{"compound": "Mg5CdTe2SSe3", "space_group": "Pmm2", "method": "r2SCAN", "formation energy [eV per atom]": -1.17}
{"compound": "CaIr3B", "space_group": "Pm-3m", "method": "HSE06", "formation energy [eV per atom]": -0.39}
{"compound": "TiFeCoSi", "space_group": "No. 216", "system": "constrained to the CrFeCoSi lattice", "method": "PBEsol", "net magnetization [Bohr magnetons per atom]": 0.25, "expt.": "unstrained TiFeCoSi (F-43m): saturation moment per atom 0.3108 μB (magnetometry)"}
{"compound": "Cs2InGaH4", "space_group": "Amm2", "method": "r2SCAN+D4", "directionally averaged hole effective mass (harmonic mean) [m0]": 0.241}
{"compound": "YSc3P4", "space_group": "No. 221", "method": "vdW-DF3-opt1", "bulk modulus K [GPa]": 99}
{"compound": "La2InFeO6", "space_group": "No. 148", "method": "HSE06", "remark": "not the ground state", "minimum optical phonon frequency ω_min at the Γ point (imaginary modes negative) [1/cm]": 16.27}
{"compound": "magnesium metagermanate ilmenite", "system": "ε = +1% along [0001], all other strain components zero", "method": "HSE06+BSE", "RI at 589 nm (incl. excitons)": 1.912, "expt.": "unstrained MgGeO3 (phase not stated): refractive index 1.759 (at 589 nm, greatest principal value)"}
{"compound": "MoSnO4", "space_group": "P213", "system": "+1.5% biaxial strain in the (001) plane", "method": "r2SCAN", "volume [Å^3/atom]": 16.8}
{"compound": "Y2PdZnO6", "space_group": "No. 148", "method": "PBEsol+SOC", "calculated energy gap [eV]": 1.67}
{"compound": "TiCrRu4Ir2", "space_group": "No. 65", "method": "r2SCAN", "formation energy [eV per atom]": -0.20}
{"compound": "ordered SrHg2Al0.5In0.5Si", "space_group": "No. 5", "method": "HSE12", "near-Fermi-level density of states (DOS, window half-width ≈ 0.2 eV) [states/eV per atom]": 0.184}
{"compound": "ordered ZnSiSb0.5As1.5", "space_group": "No. 5", "method": "PBEsol", "effective mass of electrons [m0]": 0.08}